Calculated properties

Calculations on Na3CaYTe4 (P-43m) with DFT (PBEsol) yield a calculated direct gap E_g,dir of 2.453 eV.

Calculations on C6H10O6 (C2) (under 4 GPa) with optB86b-vdW yield a calculated direct gap E_g,dir of 4.014 eV.

Calculations on sodium hexafluorotantalate (NaTaF6) (R-3m) with HSE06 hybrid DFT yield a calculated direct gap E_g,dir of 8.411 eV and a 50th-percentile optical transition energy of 14.10 eV.

Calculations on C20H16Br2 (P-1) (at 3 GPa) with r2SCAN+D3(BJ)+SOC yield a calculated direct gap E_g,dir of 3.251 eV.

With HSE06+D3(BJ), we obtain for C6H8N2O2 (P21/c) ((001) in-plane biaxial strain of -1.2%) a calculated direct gap E_g,dir of 3.364 eV, an orientationally averaged effective hole mass (harmonic average) of 2.872 m_e, an energy difference ΔE with respect to the unstrained lattice of 0.211 meV per atom and an average in-plane stress (σ_xx + σ_yy)/2 (tensile > 0) of -0.238 GPa.

With r2SCAN0, we obtain for TiSi2O6 (C222) (under 5 GPa) a calculated direct gap E_g,dir of 7.414 eV.

With TASK, we obtain for CuBiO2 (P63/mmc) a calculated direct gap E_g,dir of 1.933 eV.

With GLLB-SC, we obtain for CH3Cl3Sn (Pnma) (+3.6% shear strain between [001] and [010]) a calculated direct gap E_g,dir of 6.219 eV.

Calculations on SrCa2Sc4O9 (R32) with DFT (PBEsol) yield a calculated direct gap E_g,dir of 3.994 eV.

Calculations on Sc5AgS8 (F-43m) (biaxially strained by +1% in the (111) plane, cell otherwise fixed) with revPBE0 yield a calculated direct gap E_g,dir of 3.227 eV.

Calculations on C28H14Cl2N4 (P-1) with HSE06+D3(BJ) yield a calculated direct gap E_g,dir of 0.330 eV.

Calculations on C6H6INO (P21) with HISS+SOC yield a calculated direct gap E_g,dir of 4.822 eV.

Calculations on CsCdInP2 (C2/m) with WC yield a calculated direct gap E_g,dir of 0.619 eV.

With N12, we obtain for MgAg2SiTe4 (I-42m) ([110] axis strained uniaxially by -1.5%) a calculated direct gap E_g,dir of 0.662 eV.

Calculations on Sr5S4Se (C2/m) with DFT (PBEsol) yield a calculated direct gap E_g,dir of 2.564 eV.

With r2SCAN meta-GGA, we obtain for titanite-type CaGe2O5 (C2/c) (biaxially strained by +2.4% in the (100) plane, cell otherwise fixed) a calculated direct gap E_g,dir of 2.828 eV.

Calculations on C14H8Se2 (P21/c) with B3PW91 yield a calculated direct gap E_g,dir of 3.590 eV.

Calculations on C7H9NO2S (P1) (under 3 GPa) with rev-vdW-DF2 yield a calculated direct gap E_g,dir of 3.923 eV.

Calculations on Na3TaS4 (I-42m) with HSE06 hybrid DFT yield a calculated direct gap E_g,dir of 4.033 eV and an orientationally averaged effective hole mass (harmonic average) of 3.152 m_e.

With HSE06 hybrid DFT, we obtain for Sc2STe2 (R-3m) (+1.6% biaxial strain in the (0001) plane) a calculated direct gap E_g,dir of 1.699 eV.

Calculations on KTlZn2As2 (P-3m1) with DD-r2SCANH yield a calculated direct gap E_g,dir of 1.156 eV.

With evGW0@r2SCAN, we obtain for BaCu2Se2 (Pnma) (biaxially strained by +2.4% in the (001) plane, cell otherwise fixed) a calculated direct gap E_g,dir of 1.175 eV. Experiment gives BaCu2Se2 (Pnma) an optical gap of 1.8 eV (roughly, at room temperature, by optical transmission and diffuse reflectance, on a polycrystal).

With CAM-B3LYP, we obtain for Rb2TaSBr5 (I4mm) a calculated direct gap E_g,dir of 5.811 eV.

With optB88-vdW, we obtain for Na4TeO5 (I4) ((110) in-plane biaxial strain of +0.5%) a calculated direct gap E_g,dir of 2.122 eV.